Computed values

CoNi2Si6 (I4/mmm), (100) surface, 3.8 Å film by DFT-PBE -> density of states within about 0.2 eV of the Fermi level 0.504 states/eV per atom
trigonal TiPtSe4 (No. 164), Sc incorporated on the Ti sublattice, substitution level 1/4 by PBE+D3(BJ) -> lattice constant a 3.676 Å, lattice constant c 10.72 Å, mean distance from the doped site to its 6 nearest neighbours 2.661 Å, change in volume per atom 1.101 %
rhombohedral GeTiO3 (No. 148) by GLLB-SC -> calculated smallest direct gap 2.461 eV
tetragonal Li4Cd2SnPd (No. 123) by MACE-MPA-0 (machine-learned potential) -> energy of mixing from Li2CdPd and Li2CdSn in the Fm-3m structure 9.664 meV/atom
orthorhombic ordered Cs0.5K0.5AgO (No. 71) by WC (remark: doubtful) -> hole mass (harmonic mean over directions) 3.306 m_e
orthorhombic K3AuGe4 (No. 59) by DFT-r2SCAN -> volume 30 Å³/atom [experimental value: volume = 30.13 Å³/atom (diffraction)]
Ti5NbN6 (C2/m), (100) surface, 13.5 Å film by DFT-PBE -> density of states within about 0.2 eV of the Fermi level 0.392 states/eV per atom
orthorhombic CoPtSi2 (No. 26), (010) face, d_slab = 11.8 Å by DFT-r2SCAN -> density of states within about 0.2 eV of the Fermi level 0.293 states/eV per atom
orthorhombic zirconium dioxide (No. 62), (010) face, d_slab = 6.8 Å by PBE0@PBE -> ionization potential 7.3 eV
orthorhombic In2AlP2Sb (No. 44), (010) face, d_slab = 10.7 Å by DFT-HSE06 -> electron affinity 3.9 eV
CuV2O6 (P-1) by DFT-PBEsol -> magnetic moment 0.1 μB/atom
tetragonal ordered Hf0.5Zr0.5Ge0.5Si0.5O4 (No. 82) by MACE-MPA-0 (machine-learned potential) -> shear modulus (Hill average) 90.38 GPa, Young's modulus (Hill average) 238.0 GPa, elastic constant C11 387.1 GPa, elastic constant C12 158.7 GPa, elastic constant C13 143.4 GPa, elastic constant C33 300.2 GPa
LiBC (P63/mmc) by DFT-PBE (remark: doubtful) -> lattice constant c 7.077 Å [experimental value: a = 2.75, c = 7.058 Å (hexagonal layered, ordered B-C layers, x-ray diffraction)]
tetragonal ordered HfSn0.5Si0.25Ge0.25O4 (No. 115) by DFT-PBEsol -> hole mass (harmonic mean over directions) 1.511 m_e, highest zone-centre vibration of the computed cell 955.1 cm⁻¹
In3Ga3Sb5As (Cm) by PET-MAD-S 1.6 (machine-learned potential) -> shear modulus (Hill average) 24.77 GPa, Young's modulus (Hill average) 63.11 GPa, highest zone-centre vibration of the computed cell 223.5 cm⁻¹, energy of mixing from InGaSb2 and InGaAs2 in the R3m structure -2.997 meV/atom, Poisson's ratio (Hill average) 0.274, Vickers hardness (empirical estimate) 3.741 GPa
cubic boron arsenide, (110) face, d_slab = 6.8 Å by DFT-PBE -> electron affinity 4.6 eV
rhombohedral ordered Sn0.2Si0.8C (No. 160) by HSE06@PBE -> calculated widest gap near the Fermi level 1.908 eV, calculated gap between filled and empty levels 1.908 eV
orthorhombic ordered Na0.5Li0.5C (No. 44) by DFT-r2SCAN -> energy of mixing from LiC and NaC in the Immm structure 58.47 meV/atom
CuIrAl (Pmmm), Ni substituting for Cu, 1 in 8 by DFT-PBEsol -> density of states within about 0.4 eV of the Fermi level 0.464 states/eV per atom
tetragonal gallium phosphide (No. 119), Ge incorporated on the P sublattice, +2.4% (001) epitaxial strain, dopant fraction 1/16 by DFT-PBE -> lattice constant a 3.985 Å, lattice constant c 5.422 Å, mean distance from the doped site to its 4 nearest neighbours 2.447 Å, change in volume per atom 0.510 %
β-PtAl, (110) face, d_slab = 19.7 Å by SevenNet-l3i5 (machine-learned potential) -> surface energy 0.8 J/m2
body-centered cubic gold, (110) face, d_slab = 9.2 Å by DFT-PBEsol -> work function 5.3 eV [experimental value: Au (fcc, Fm-3m): work function = 5.37 eV ((110) face)]
ZnSnO3 (P-1) by DFT-PBE -> lattice constant a 3.276 Å, lattice constant b 6.175 Å, lattice constant c 6.725 Å
tetragonal MoGeSi (No. 107), Nb incorporated on the Mo sublattice, substitution level 1/9 by DFT-PBEsol -> density of states within about 0.4 eV of the Fermi level 0.220 states/eV per atom
BiSbTe3, ultrathin sheet by DFT-PBE -> ionization potential 5.2 eV
rhombohedral CoNiGe2Si2 (No. 166), (11-20) face, d_slab = 3.9 Å by DFT-PBEsol -> work function 4.6 eV
rutile tungsten dioxide, (100) face, d_slab = 10.0 Å by DFT-PBE -> mean distance to the nearest neighbour 1.941 Å, distance between the film's outermost nuclei 10.08 Å, shortest distance between two atoms 1.880 Å
Ge2BiSbTe5 (Cm) by DFT-PBEsol -> lattice constant a 13.47 Å, lattice constant b 6.052 Å, lattice constant c 9.478 Å, density 6.709 g/cm³, mean distance to the nearest neighbour 2.853 Å, β of the conventional cell 134.5 °
tetradymite-type Sb2SeTe2 by MACE-MPA-0+D3(BJ) (machine-learned potential) -> formation energy -0.2 eV/atom
monoclinic BiSbP2O8 (No. 6) by SevenNet-l3i5 (machine-learned potential) -> formation energy -1.9 eV/atom
triclinic W6Re (No. 2), Mo incorporated on the Re sublattice, substitution level 1/4 by DFT-r2SCAN (remark: doubtful: it includes the strain energy of another functional's geometry) -> substitution energy -0.2 eV
ordered Mo0.75W0.25SSe, ultrathin sheet by HSE06@PBE (remark: doubtful) -> electron affinity 3.9 eV